Simulation summary

the indium gallium phosphide In₂GaP₃ (P3m1, no. 156) was studied in PBEsol, where its ΔEf equals -0.2 eV per atom.

Within PBE, ordered In₀.₅Ga₀.₃₇₅Al₀.₁₂₅N (Pm, no. 6) (shear strain of +1.5% between the [001] and [010] directions) is found to have a me* of 0.07 m₀.

the magnesium aluminum antimonide Mg₁₄AlSb (P6̄m2, no. 187) (ε_biax = -3.6% in the (101̄0) plane, all other strains zero) was studied in PBE, where its mean in-plane stress (negative in compression) equals -4.062 GPa.

8H-SiC was studied in HSE06@PBE, where its calculated min. direct gap equals 3.905 eV. When SiC (3C, F-43m) is measured, the smallest direct gap is 6.0 eV (298 K).

Within PBEsol, a nanosheet of W₂Se₃O is found to have a me* of 0.76 m₀.

Within PBEsol, Ca₃SiS (P3m1, no. 156) (remark: doubtful) is found to have a mean high-frequency relative permittivity of 9.904 and a n_avg (long-wavelength limit, mean over directions) of 3.147.

Within PBEsol, Fe5Mn4Pt (P4/mmm) is found to have a density of states N(E) averaged over approximately EF ± 0.2 eV of 1.242 states/eV per atom, a spin polarization near the Fermi level of 23.13 % and a maximum atom-resolved spin moment of 2.080 μ_B.

Within r2SCAN, the scandium lutetium aluminum oxide ScLu₂AlO₆ (R3, no. 146) is found to have a calculated min. direct gap of 5.365 eV.

FeSi-type RuSi was studied in PBEsol, where its V/N equals 13 A^3/atom.

Within LDA, the copper vanadium selenide CuV₂Se₄ (Fd3̄m, no. 227) (remark: not the ground state) is found to have a density of states N(E) averaged over approximately EF ± 0.4 eV of 0.820 states/eV per atom, a spin polarization near the Fermi level of 67.41 % and a maximum atom-resolved spin moment of 1.321 μ_B.

oP10-FeB₄ (at p = 2.5 GPa) was studied in PBE, where its V/N equals 7 A^3/atom. When FeB4 (Pnnm) at ambient pressure is measured, the volume is 7.28 Å³/atom (diffraction).

Within WC, Ru₅Rh intermetallic (P3̄m1, no. 164) is found to have a density of states N(E) averaged over approximately EF ± 0.4 eV of 0.903 states/eV per atom.

TiCrS3 (R3c) was studied in LDA, where its magnetization M equals 0.4 μB/atom.

the indium copper oxide In₃Cu₅O₄ (Cm, no. 8) ((010) in-plane biaxial strain of -3%) was studied in PBEsol, where its calculated band gap equals 0.0 eV.

ordered Ge₀.₅Si₂.₅N₄ (Pm, no. 6) was studied in PBE, where its polycrystalline transverse sound velocity equals 5.619 km s⁻¹ and its θD from the mean sound velocity equals 839.7 K.

Ca₂OBr₂ (Cmmm, no. 65) was studied in PBE, where its me* equals 0.34 m₀.

Within rev-vdW-DF2, B₂NAs (P6̄m2, no. 187) is found to have a min. optical phonon freq. at Γ (imag. as negative) of -274.1 cm-1.

Within GW (G0W0 from PBE), ordered CuAl₀.₅Ga₀.₅O₂ (P3̄m1, no. 164) is found to have a calculated band gap of 2.3 eV. As measured, CuAl0.5Ga0.5O2 (alloy, R-3m) has a band gap of 2.84 eV (optical absorption).

ordered Hf₀.₂₅Zr₀.₂₅Ti₀.₅O₂ (Cm, no. 8) (shear strain of +2.25% between the [010] and [100] directions) was studied in r2SCAN (remark: doubtful), where its harmonic mean of the directional hole effective masses equals 5.042 m₀.

Within rigid-ion Morse (force field), the barium tin titanium oxide Ba₃Sn₂TiO₉ (P4/mmm, no. 123) ((100) in-plane biaxial strain of +0.8%) is found to have an E_strain of 1.457 meV/atom and a mean in-plane stress (negative in compression) of 2.106 GPa.

the vanadium titanium germanide VTiGe₂ (Cmmm, no. 65) (keeping the HfTiGe₂ lattice) was studied in PBE, where its calculated band gap equals 0.0 eV.

Within PBE, a nanosheet of niobium platinum sulfide NbPtS₄ (remark: doubtful: the average over energy may be far from the value at the Fermi level itself, and can even change the other way) is found to have a density of states N(E) averaged over approximately EF ± 0.2 eV of 0.597 states/eV per atom.

NaCl-type CsI ((001) in-plane biaxial strain of -3%) was studied in PET-MAD-S 1.6 (machine-learned potential), where its min. optical phonon freq. at Γ (imag. as negative) equals 57.38 cm-1.

Within PBEsol, In3GaTe4 (I422) (+4.5% biaxial strain in the (001) plane) (remark: doubtful: the gap is so narrow that the bands may be inverted) is found to have a me* of 0.30 m₀.

HfGeSiN4 (Cm) was studied in PBE, where its calculated band gap equals 0.4 eV.

ordered Hg₀.₇₅Zn₀.₂₅Te (Cmmm, no. 65) was studied in r2SCAN, where its density of states N(E) averaged over approximately EF ± 0.2 eV equals 0.426 states/eV per atom.

Ba3TaTi2O9 (P4/mmm) (-1.5% uniaxial strain along [110]) was studied in PBE, where its lattice constant a equals 4.043 Å, its cell parameter along the c axis equals 12.35 Å, its D_calc equals 6.850 g/cm3, its mean nearest-neighbor separation equals 2.167 Å, its shortest center-to-vertex distance in the Ti coordination polyhedron equals 1.978 Å and its maximum distance from Ti to its first-shell neighbors equals 2.191 Å.

ordered Sn₀.₆₂₅Si₀.₃₇₅ (P4̄3m, no. 215) was studied in PET-OMat-S (machine-learned potential), where its bulk modulus equals 46 GPa.

Within r2SCAN, ordered InP₀.₂₅As₀.₂₅Sb₀.₅ (R3m, no. 160) ((0001) in-plane biaxial strain of -0.5%) (remark: doubtful) is found to have a density of states N(E) averaged over approximately EF ± 0.2 eV of 0.029 states/eV per atom.

Within GFN1-xTB (tight binding), ordered Si₀.₅Ge₀.₁₂₅Sn₀.₃₇₅ (P2, no. 3) ((001) in-plane biaxial strain of -2%) is found to have an E_strain of 5.094 meV/atom and a mean in-plane stress (negative in compression) of -1.679 GPa.

SnGeO4 (Cmmm) (at 7.5 GPa) was studied in SevenNet-l3i5 (machine-learned potential), where its min. optical phonon freq. at Γ (imag. as negative) equals 94.14 cm-1.

Within PBEsol, La₂Co₃ intermetallic (Cmce, no. 64) (+2.4% strain along [001], no Poisson relaxation) is found to have a mean nearest-neighbor separation of 2.585 Å, a shortest center-to-vertex distance in the Co coordination polyhedron of 2.355 Å and a maximum distance from Co to its first-shell neighbors of 2.430 Å.